DFT results

We ran DFT-r2SCAN on orthorhombic YGeSb2 (Cmcm) and found that its calculated Eg is 0.0 eV.

We ran DFT-HSE06 on orthorhombic GaO(NH2) (Pmm2) and found that its calculated Eg is 4.3 eV.

We ran an optimally tuned hybrid with spin-orbit coupling on tetragonal MgZnO2 (P4/mmm) and found that its calculated Eg is 4.6 eV. Measurements on MgZnO2 (alloy, P63mc) find a band gap of 4.5 eV (film).

We ran DFT-HSE06 on orthorhombic CaSc2TeO7 (Cmcm) and found that its calculated Eg is 3.9 eV.

We ran DFT-HSE06 on trigonal RbKSeO3 (P-3m1) and found that its calculated Eg is 5.7 eV.

We ran DFT-HSE06 on tetragonal K9Hg5TlTe5 (P42/m) and found that its calculated Eg is 1.7 eV.

We ran DFT-HSE06 on half-Heusler ScPdSb and found that its calculated Eg is 0.5 eV. As measured, it has a band gap of 0.23 eV.

When monoclinic LiCa6LaTi8O24 (Pm) is calculated with DFT-r2SCAN, the calculated Eg is 2.8 eV.

We ran DFT-HSE06 on monoclinic MgCdIn2I6 (P21/m) and found that its calculated Eg is 2.4 eV.

We ran DFT-HSE06 on rhombohedral ZnNiO2 (R-3m) and found that its calculated Eg is 3.3 eV.

We ran DFT-HSE06 on monoclinic K6SrSi4O12 (C2/m) and found that its calculated Eg is 5.6 eV.

We ran DFT-r2SCAN on rock-salt indium nitride (Fm-3m) and found that its calculated Eg is 0.4 eV. When InN (P63mc) is measured, the band gap is 0.7 eV (photoluminescence).

When tetragonal V4O (P4/nmm) is calculated with DFT-r2SCAN, the calculated Eg is 0.0 eV.

We ran HSE06+D3 on orthorhombic Cd4Se3S (Pmn21) and found that its calculated Eg is 1.8 eV.

When BiSc3Ti5O16 (C2/m) is calculated with DD-r²SCANH with spin-orbit coupling, the calculated Eg is 3.6 eV.

When trigonal NiAg2In6 (P-3m1) is calculated with DFT-PBEsol, the calculated Eg is 0.0 eV.

When monoclinic GdY2Sc2ZrO12 (Cm) is calculated with DFT-r2SCAN, the calculated Eg is 3.8 eV.

When cubic Ca2As2O7 (calcium pyroarsenate) (Fd-3m) is calculated with DFT-r2SCAN, the calculated Eg is 0.0 eV.

When PbI2 (I41/amd) is calculated with DFT-HSE06, the calculated Eg is 2.4 eV. As measured, PbI2 (P-3m1) has a band gap of 2.32 eV (298 K, direct).

When cubic Ta3Co20B6 (Fm-3m) is calculated with DFT-r2SCAN, the calculated Eg is 0.0 eV.

We ran G0W0 with spin-orbit coupling on trigonal MgCdZnAs2 (P3m1) and found that its calculated Eg is 0.6 eV.

We ran DFT-HSE06 on trigonal Rb2Mg3Mo6O16 (P-3m1) and found that its calculated Eg is 1.6 eV.

We ran an optimally tuned hybrid with spin-orbit coupling on GaV3O9 (C2/c) and found that its calculated Eg is 4.6 eV.

When monoclinic Gd4TiO4Se4 (C2/m) is calculated with DFT-r2SCAN, the calculated Eg is 0.7 eV. Experimentally, it has a band gap of 0.38 eV (polycrystal, transport gap).

We ran r²SCAN+rVV10 on monoclinic KSc21Te32 (P2/m) and found that its calculated Eg is 0.3 eV.

When monoclinic GeAs (germanium arsenide) (C2/m) is calculated with DFT-HSE06, the calculated Eg is 1.3 eV. Experimentally, it has a band gap of 0.8 eV (monoclinic layered, single crystal, 77 K, scanning tunnelling spectroscopy).

We ran DFT-PBEsol on tetragonal TaW2 (I4/mmm) and found that its calculated Eg is 0.0 eV.

When α-PbO2-type GeO2 (Pbcn) is calculated with DFT-HSE06, the calculated Eg is 4.0 eV. When GeO2 (rutile, P42/mnm) is measured, the band gap is 4.68 eV.

We ran HSE06 with spin-orbit coupling on vacancy-ordered double perovskite cesium platinum iodide and found that its calculated Eg is 1.2 eV. When it is measured, the optical gap is 1.3 eV (powder, UV-vis-NIR with integrating sphere).

When rhombohedral Li3Ta8Co8Ga3Sn5 (R3m) is calculated with TASK, the calculated Eg is 1.2 eV.

When hexagonal CsTaW8Se6S12 (P63/mmc) is calculated with DFT-HSE06, the calculated Eg is 2.1 eV.

We ran DFT-HSE06 on monoclinic Rh3GaAs2 (P21/m) and found that its calculated Eg is 0.0 eV.